blue gold (AuIn$_2$) by r²SCAN → ΔH$_f$ -0.31 eV atom⁻¹ [experiment: formation enthalpy = -18 kcal/mol (298.15 K)]
La$_4$Ga$_3$Ge (#25) by r²SCAN → ΔH$_f$ -0.78 eV atom⁻¹
zinc-blende GeSi (F-43m) by r²SCAN+rVV10 → ΔH$_f$ 0.01 eV atom⁻¹
CuGa$_3$As$_2$Se$_2$ (#115) by HSE06 → ΔH$_f$ -0.53 eV atom⁻¹
GdFeO3-type YVO$_3$ by HSEsol → ΔH$_f$ -3.36 eV atom⁻¹
Nb$_2$S$_9$ (#2) by r²SCAN+rVV10 → ΔH$_f$ -0.68 eV atom⁻¹
SrCaFeO3Cl (P4/nmm) by r²SCAN → ΔH$_f$ -2.62 eV atom⁻¹
AsTeSe (C2/m) by HSE06+D3 → ΔH$_f$ -0.02 eV atom⁻¹
Li$_3$VSe$_4$ (#215) by r²SCAN+rVV10 → ΔH$_f$ -1.06 eV atom⁻¹
Cs$_2$MgS$_2$ (#72) by HSE06 → ΔH$_f$ -1.40 eV atom⁻¹
Ba$_5$Pd$_2$Au$_5$ (#12) by r²SCAN → ΔH$_f$ -0.74 eV atom⁻¹
TaMo$_2$C$_2$ (#166) by r²SCAN → ΔH$_f$ -0.29 eV atom⁻¹
Y$_4$NiMn$_3$O$_{12}$ (#2) by r²SCAN+U → ΔH$_f$ -2.95 eV atom⁻¹
As2Te2Se (R-3m) by r²SCAN+rVV10 → ΔH$_f$ -0.05 eV atom⁻¹
CaGa2I6 (R3) by r²SCAN+rVV10 → ΔH$_f$ -0.97 eV atom⁻¹
L12 FePd$_3$ by r²SCAN → ΔH$_f$ -0.16 eV atom⁻¹ [experiment: formation enthalpy = -63.99 kJ/mol (high-temperature direct synthesis calorimetry)]
TmMg$_{16}$Al$_{12}$ (#217) by r²SCAN → ΔH$_f$ -0.07 eV atom⁻¹
Co4Ni3 (R-3m) by r²SCAN+rVV10 → ΔH$_f$ 0.01 eV atom⁻¹
Sc$_{10}$Al$_4$O$_3$ (#139) by r²SCAN → ΔH$_f$ -1.39 eV atom⁻¹
HgAu$_2$GeTe$_3$Se (#8) by r²SCAN+rVV10 → ΔH$_f$ -0.04 eV atom⁻¹
Hg$_2$ZnS$_3$ (#44) by r²SCAN → ΔH$_f$ -0.46 eV atom⁻¹
Ag$_2$GeSeS$_2$ (#9) by r²SCAN → ΔH$_f$ -0.27 eV atom⁻¹
GaSn$_2$Bi (#122) by r²SCAN → ΔH$_f$ 0.04 eV atom⁻¹
Pd4Te (Fdd2) by r²SCAN → ΔH$_f$ -0.19 eV atom⁻¹
La3In2Ga3O12 (Ia-3d) by HSE06 → ΔH$_f$ -2.55 eV atom⁻¹
Ir4Cu (I4/m) by r²SCAN → ΔH$_f$ 0.05 eV atom⁻¹
CdZn$_2$S$_3$ (#9) by r²SCAN+rVV10 → ΔH$_f$ -0.91 eV atom⁻¹
Ba3ZnTa2O9 (P-3m1) by r²SCAN+rVV10 → ΔH$_f$ -3.18 eV atom⁻¹
ordered CdTe$_{0.25}$S$_{0.75}$ (#160) by r²SCAN → ΔH$_f$ -0.71 eV atom⁻¹
LuAgSn (P-62m) by r²SCAN → ΔH$_f$ -0.53 eV atom⁻¹
TiP-type HfAs (P63/mmc) by r²SCAN → ΔH$_f$ -1.15 eV atom⁻¹
Sr$_3$Nb$_2$O$_8$ (#166) by r²SCANh → ΔH$_f$ -3.15 eV atom⁻¹